Simulation summary

At the LDA level, AlAs₄B₃ in R3m (keeping the AlB₃P₄ lattice) shows a calculated band gap of 0.00 eV.

At the LDA level, PRuSr in P4/nmm shows a calculated band gap of 0.00 eV.

According to LDA, AgGaTe2 in I-42d (remark: doubtful: the gap is so narrow that the bands may be crossed or inverted) has a calculated band gap of 0.12 eV. Experiment gives AgGaTe2 (I-42d) a band gap of 1.32 eV.

At the evGW@r²SCAN level, Cl₆NaRb₂Tl in R-3 shows a calculated band gap of 5.34 eV.